DFT results

Crystal, Space group, experiment, Functional, Volume [Å^3/atom]
Sn2TeS6, "P-31m, no. 162", -, PET-OMat-S+D3(BJ) (machine-learned potential), 23.2
ordered Sr0.5Ca0.5O, "I41/amd, no. 141", -, HSE06, 15.6
AlSc2N3, "C2/m, no. 12", -, HSE06, 10.3
VRb2Cl4Br2, "I4/mmm, no. 139", -, r2SCAN, 28.9
K2AgBr5, I4mm, -, MACE-MPA-0 (machine-learned potential), 34.6
AlGaPt2Sr, "I-4m2, no. 119", -, r2SCAN, 19.9
ordered NaSe0.75S0.25, "P3m1, no. 156", -, PBEsol, 23.9
BaCaGa, P4/nmm, -, PBEsol, 34.9
CoMn, "Pm-3m, no. 221", -, r2SCAN, 11.5
Pd8CoFeMn, "Cm, no. 8", -, MACE-MPA-0 (machine-learned potential), 14.8
Cu2Y2Te, "P-6m2, no. 187", -, PBEsol, 22.4
MoW2Se4Te2, "Cm, no. 8", -, HSE06+D3, 21.8
InGaAs2, R-3m, -, PET-MAD-S 1.6 (machine-learned potential), 20.9
In2GaAlO6, R-3, -, HSE06, 10.5
rhombohedral LaGaO3, R-3c, volume = 11.91 Å³/atom (diffraction), MACE-MPA-0 (machine-learned potential), 12.1
Au2Y3Ge4, "C2/m, no. 12", -, PBEsol, 20.7